{"formula": "silver ruthenium fluoride AgRuF6", "sg": "R-3, no. 148", "xc": "HSE", "theoretical band gap E_g [eV]": 2.01}
{"formula": "rubidium potassium thallium chloride RbKTlCl3", "sg": "P2_1/m, no. 11", "xc": "HSE", "theoretical band gap E_g [eV]": 4.04}
{"formula": "C11H12O7S", "sg": "P2_1/m, no. 11", "xc": "HSE", "theoretical band gap E_g [eV]": 4.49}
{"formula": "C14H17NO3S", "sg": "P2_1, no. 4", "xc": "HSE", "theoretical band gap E_g [eV]": 5.22}
{"formula": "NaSO2", "sg": "P2/c, no. 13", "xc": "HSE", "theoretical band gap E_g [eV]": 3.46}
{"formula": "Sr-Pd-Au-Sn compound Sr3Pd2Au2Sn4", "sg": "Immm, no. 71", "xc": "r²SCAN", "theoretical band gap E_g [eV]": 0.00}
{"formula": "Li2CeNpS4", "sg": "P2/m", "xc": "r²SCAN", "theoretical band gap E_g [eV]": 0.58}
{"formula": "BaCuF6", "sg": "P-1", "xc": "HSE", "theoretical band gap E_g [eV]": 1.97}
{"formula": "ordered RuGe0.5Si0.5", "sg": "Fm-3m, no. 225", "xc": "HSE", "theoretical band gap E_g [eV]": 0.00, "experimental value": "RuGe0.5Si0.5 (alloy, P213): band gap 0.2 eV (electrical transport)"}
{"formula": "sodium copper zirconium sulfide NaCuZrS3", "sg": "Cmcm, no. 63", "xc": "HSE", "theoretical band gap E_g [eV]": 1.40, "experimental value": "band gap 1.4 eV (powder, diffuse reflectance)"}
{"formula": "actinium gallium titanium oxide AcGaTiO5", "sg": "C2/c, no. 15", "xc": "r²SCAN", "theoretical band gap E_g [eV]": 3.29}
{"formula": "iron tungsten oxide Fe2WO6", "sg": "Pnnm, no. 58", "xc": "HSE", "theoretical band gap E_g [eV]": 3.18}
{"formula": "Ti-Ir-Pd-Al compound TiIrPdAl", "sg": "I-4m2, no. 119", "xc": "r²SCAN", "theoretical band gap E_g [eV]": 0.00}
{"formula": "TlICl4", "sg": "Fddd", "xc": "HSE", "theoretical band gap E_g [eV]": 2.70}
{"formula": "Zn3B7O13F", "sg": "R3c, no. 161", "xc": "HSE", "theoretical band gap E_g [eV]": 6.37}
{"formula": "LiMoO6P", "sg": "P2_1/c, no. 14", "xc": "HSE", "theoretical band gap E_g [eV]": 4.33}
{"formula": "Ba4N2ICl", "sg": "R-3m", "xc": "HSE", "theoretical band gap E_g [eV]": 1.90}
{"formula": "Sc6GeSe2S3", "sg": "C2/m", "xc": "HSE", "theoretical band gap E_g [eV]": 0.00}
{"formula": "sodium americium fluoride Na3AmF8", "sg": "I4/mmm, no. 139", "xc": "HSE", "theoretical band gap E_g [eV]": 2.21}
{"formula": "lanthanum yttrium rhodium arsenide La2YRh4As3", "sg": "P-4m2, no. 115", "xc": "r²SCAN", "theoretical band gap E_g [eV]": 0.00}
{"formula": "VP4O12", "sg": "P2_1, no. 4", "xc": "HSE", "theoretical band gap E_g [eV]": 3.08}
{"formula": "UH2Cl2", "sg": "R-3m, no. 166", "xc": "r2SCAN+rVV10", "theoretical band gap E_g [eV]": 0.52}
{"formula": "Pd2LaSiH", "sg": "Cmcm, no. 63", "xc": "r²SCAN", "theoretical band gap E_g [eV]": 0.00}
{"formula": "Cs2BO3", "sg": "P6_3/mmc, no. 194", "xc": "HSE", "theoretical band gap E_g [eV]": 1.93}
{"formula": "thallium uranium oxide Tl6UO12", "sg": "R-3, no. 148", "xc": "HSE", "theoretical band gap E_g [eV]": 1.42}
{"formula": "Sr3BrCl5", "sg": "C2/m, no. 12", "xc": "HSE", "theoretical band gap E_g [eV]": 6.28}
{"formula": "potassium calcium iridium hydride KCaIrH6", "sg": "F-43m, no. 216", "xc": "HSE", "theoretical band gap E_g [eV]": 4.59}
{"formula": "strontium vanadium oxide SrV4O10", "sg": "Cm, no. 8", "xc": "HSE", "theoretical band gap E_g [eV]": 1.52}
{"formula": "CuAgGa", "sg": "C2/m", "xc": "r²SCAN", "theoretical band gap E_g [eV]": 0.00}
{"formula": "sodium cobalt oxide Na10Co4O9", "sg": "P-1, no. 2", "xc": "HSE", "theoretical band gap E_g [eV]": 3.12}
{"formula": "Mg-Zr-Pt-Bi compound MgZrPt2Bi2", "sg": "I-42d, no. 122", "xc": "HSE", "theoretical band gap E_g [eV]": 0.00}
{"formula": "ordered Mg0.5Hg0.5S", "sg": "R-3m, no. 166", "xc": "HSE", "theoretical band gap E_g [eV]": 2.54}